Computed values

Calculations on an As_Se center in NbCu3S3Se (space group R3m, no. 160) (1 of 4 replaced) with HSE06 hybrid DFT yield a calculated widest gap near the Fermi level of 2.156 eV and a calculated gap between filled and empty levels of 0.000 eV.
Experiment gives undoped TaKN2 (Pbca) a band gap of 2.5 eV (powder, diffuse reflectance). Calculations on a C_N center in TaKN2 (space group I-42d, no. 122) (1 of 16 replaced) with DFT-LDA yield a calculated widest gap near the Fermi level of 1.891 eV and a calculated gap between filled and empty levels of 0.000 eV.
Calculations on a Zn_Mg× center (site 1 of 2) in Zn4Mg2SeTe5 (space group P3m1, no. 156) (36-atom host supercell) with HSEsol yield a calculated widest gap near the Fermi level of 1.657 eV and a calculated gap between filled and empty levels of 1.657 eV.
In experiments on SnO2 (Pbcn), the band gap is 3.74 eV (film, optical transmission). With DD-RSH-CAM, we obtain for a Lu_Sn center in α-PbO2-type tin(IV) oxide (25% Lu doping) a calculated widest gap near the Fermi level of 2.148 eV, a calculated gap between filled and empty levels of 2.039 eV, a net spin moment of the cell of 1 μB and a largest spin moment on one atom of 0.513 μB.
With r2SCAN+rVV10, we obtain for a v_O× center (next to 1 Co and 1 Te) in CoLa2Ba2Te2O12 (space group R-3, no. 148) (38-atom host supercell) a calculated widest gap near the Fermi level of 1.084 eV and a calculated gap between filled and empty levels of 1.084 eV.
When undoped Sr2SnO4 (Cmce) is measured, the optical gap is 4.6 eV (roughly, at an unstated temperature, by optical absorption). With HSE06 hybrid DFT, we obtain for a vanadium dopant on a Sn site in distrontium stannate (space group P42/ncm, no. 138) (1 of 4 replaced) (remark: doubtful) a calculated widest gap near the Fermi level of 3.059 eV.
Calculations on Sb replacing Lu in fergusonite lutetium tantalate (space group C2/c, no. 15) (1-in-4 replacement) with HISS yield a calculated widest gap near the Fermi level of 4.406 eV and a calculated gap between filled and empty levels of 4.406 eV.
With HSE06 hybrid DFT, we obtain for a neutral Cs vacancy (5-fold site) in Cs2TeOF4 (space group Cmcm) (32-atom cell) a calculated widest gap near the Fermi level of 6.079 eV, a calculated gap between filled and empty levels of 0.018 eV, a net spin moment of the cell of 1 μB and a largest spin moment on one atom of 0.078 μB.
Calculations on CaAlB3O7 (space group Cmme) with DFT (PBEsol) yield a calculated widest gap near the Fermi level of 5.359 eV and a calculated gap between filled and empty levels of 5.359 eV.
Calculations on a Ga_In center in AlInAg2Te4 (space group I-4, no. 82) (1 of 5 replaced) with HSE06 hybrid DFT yield a calculated widest gap near the Fermi level of 1.570 eV and a calculated gap between filled and empty levels of 1.570 eV.
With r2SCAN meta-GGA, we obtain for an Al_Mg center in AgMgCl3 (space group P-31m, no. 162) (1 of 6 replaced) a calculated widest gap near the Fermi level of 3.310 eV and a calculated gap between filled and empty levels of 0.000 eV.
When undoped SiO2 (amorphous, fused silica) is measured, the band gap is 9.0 eV (298 K). With r2SCAN meta-GGA, we obtain for a Nb_Si center in alpha-cristobalite silicon(IV) oxide (6.25% Nb doping) (remark: doubtful: the cells may differ in a second way, such as a distortion that only some of them made, so their differences needn't come from the stated change) a calculated widest gap near the Fermi level of 4.077 eV and a calculated gap between filled and empty levels of 1.169 eV.
With PBEsol+D3, we obtain for In7CdSe8 (space group P-6m2, no. 187) (near pair) a calculated widest gap near the Fermi level of 0.235 eV and a calculated gap between filled and empty levels of 0.235 eV.
With HSE06 hybrid DFT, we obtain for Ge2N2O (space group Cmc21) a calculated widest gap near the Fermi level of 4.477 eV and a calculated gap between filled and empty levels of 4.477 eV.
Calculations on a S_Te center (next to 2 Cd and 2 Hg) in Hg3Cd5Te8 (space group P-4, no. 81) (6.25% S doping) with HSEsol yield a calculated widest gap near the Fermi level of 0.864 eV and a calculated gap between filled and empty levels of 0.864 eV.
Calculations on P substituting for N (site 7 of 8) in Sc5In2GaN8 (space group Cm) (1 in 32) with HSE06 hybrid DFT (remark: doubtful: the cell isn't fully relaxed) yield a calculated widest gap near the Fermi level of 2.105 eV and a calculated gap between filled and empty levels of 2.105 eV.
With HSE06 hybrid DFT, we obtain for a v_In× center in InYGeS4 (space group P21, no. 4) (28-atom host supercell) a calculated widest gap near the Fermi level of 1.880 eV and a calculated gap between filled and empty levels of 0.000 eV.
With r2SCAN meta-GGA, we obtain for a Cd_Ag center in Ag2LiRbBr4 (space group I222, no. 23) (1 of 8 replaced) a calculated widest gap near the Fermi level of 1.059 eV and a calculated gap between filled and empty levels of 0.134 eV.
With PBE0, we obtain for a neutral F vacancy in CsHgBiF6 (space group P312) (27-atom cell) (remark: doubtful) a calculated widest gap near the Fermi level of 2.338 eV.
In experiments on YVO4 (I41/amd), the optical gap is 3.78 eV (at an unstated temperature, by optical absorption, on a single crystal). Calculations on an In_Y center in scheelite-type yttrium vanadate (1 of 4 replaced) with DFT (PBEsol) yield a calculated widest gap near the Fermi level of 2.418 eV and a calculated gap between filled and empty levels of 2.418 eV.
With SCAN0, we obtain for CaLi4Sb2 (space group R-3m, no. 166) a calculated widest gap near the Fermi level of 2.210 eV and a calculated gap between filled and empty levels of 2.210 eV.
As measured, CuSiO3 (dehydrated dioptase, R-3) has a band gap of 3.52 eV (powder, 300 K, UV-VIS reflectance). Calculations on copper(II) metasilicate (space group Pmma, no. 51) with sX-LDA (remark: not the ground state; doubtful) yield a calculated widest gap near the Fermi level of 5.356 eV.
Calculations on Cl substituting for O (site 3 of 3) in Y2V2O7 (space group C2/m) (1 in 21) with HSE06 hybrid DFT yield a calculated widest gap near the Fermi level of 1.553 eV, a calculated gap between filled and empty levels of 1.160 eV, a net spin moment of the cell of 7 μB and a largest spin moment on one atom of 1.402 μB.
With DD-RSH-CAM, we obtain for an In_Sc center in ScCsS2 (space group P63/mmc, no. 194) (1 of 8 replaced) a calculated widest gap near the Fermi level of 3.037 eV and a calculated gap between filled and empty levels of 3.037 eV.
Calculations on an O_N center (site 2 of 4) in Al3Sc5N8 (space group P2/m, no. 10) (1 of 16 replaced) with HSE06 hybrid DFT yield a calculated widest gap near the Fermi level of 1.498 eV and a calculated gap between filled and empty levels of 0.000 eV.
With B1WC, we obtain for a v_S× center (site 2 of 2) in AuSbS2 (space group P-1, no. 2) (32-atom host supercell) a calculated widest gap near the Fermi level of 1.891 eV and a calculated gap between filled and empty levels of 1.891 eV.
Calculations on a Sb_In× center (next to 1 As, 2 P and 1 Sb) in In8P6AsSb (space group Amm2, no. 38) (32-atom host supercell) with HSE06 hybrid DFT yield a calculated widest gap near the Fermi level of 0.272 eV and a calculated gap between filled and empty levels of 0.000 eV.
With DFT (PBEsol), we obtain for a neutral Cl vacancy in TlCdSbCl6 (space group P312) (27-atom cell) a calculated widest gap near the Fermi level of 1.455 eV and a calculated gap between filled and empty levels of 0.751 eV.
With HSE06 hybrid DFT, we obtain for Sn3GeSi6 (space group Cm, no. 8) a calculated widest gap near the Fermi level of 0.407 eV and a calculated gap between filled and empty levels of 0.407 eV.
With GW (G0W0@r2SCAN), we obtain for magnesium fluorozirconate (space group Fm-3m, no. 225) a calculated widest gap near the Fermi level of 11.94 eV and a calculated gap between filled and empty levels of 11.94 eV.
With HSE06 hybrid DFT, we obtain for a Sn_As center (next to 4 Al) in Al3GaPAs3 (space group Amm2, no. 38) (1 of 18 replaced) a calculated widest gap near the Fermi level of 1.385 eV and a calculated gap between filled and empty levels of 0.000 eV.
Calculations on Hg2Zn5Se7 (space group Imm2) with r2SCAN+D3(BJ) yield a calculated widest gap near the Fermi level of 0.934 eV and a calculated gap between filled and empty levels of 0.934 eV.